First-principles data

formula & space group & system & theory & volume [Å³ per atom] & lab value \\
\hline
SrCaMnSb2 & Pna21 & - & r²SCAN & 30.6 & - \\
Na$_2$Ca$_3$V$_2$F$_{12}$ & Cm & - & r²SCAN+U & 13.7 & - \\
NaMnCl$_3$ (sodium manganese trichloride) & Pnma & - & r²SCAN & 21.7 & NaMnCl3 (R-3): volume 23.36 Å³/atom (diffraction) \\
RbF·H$_2$O & Imm2 & - & r²SCAN+rVV10 & 14.7 & - \\
CuZnF$_4$ & P2$_1$/c & - & r²SCAN & 11.4 & - \\
Hf$_2$ZnBi$_2$ & Immm & - & GGA-PBE & 24.2 & - \\
Pb$_4$CuO$_5$ & C2/m & - & r²SCAN & 20.5 & - \\
Tl$_3$VS$_4$ (thallium vanadium sulfide) & I$\bar{4}$3m & - & GGA-PBE & 28.3 & volume 26.41 Å³/atom (diffraction) \\
double perovskite Sr$_2$GdNbO$_6$ & - & - & r²SCAN & 14.3 & - \\
TbBe$_2$H$_2$ & P$\bar{3}$m1 & - & GGA-PBE & 10.5 & - \\
1T''-niobium ditelluride & - & - & r²SCAN+rVV10 & 26.6 & volume 26.20 Å³/atom (diffraction) \\
Na$_2$C$_2$O$_4$(CO$_3$) & P$\bar{1}$ & - & r²SCAN & 13.9 & - \\
YVO$_4$ (yttrium orthovanadate) & I4$_1$/amd & - & GGA-PBE & 13.6 & volume 13.28 Å³/atom (diffraction) \\
Ca$_5$SiSb$_2$ & R$\bar{3}$m & - & r²SCAN & 32.8 & - \\
Mn$_2$GeO$_4$ (manganese orthogermanate) & Imma & - & r²SCAN+U & 11.4 & - \\
TiTaO$_4$ & Cmmm & NSP calculation & GGA-PBE & 11.4 & - \\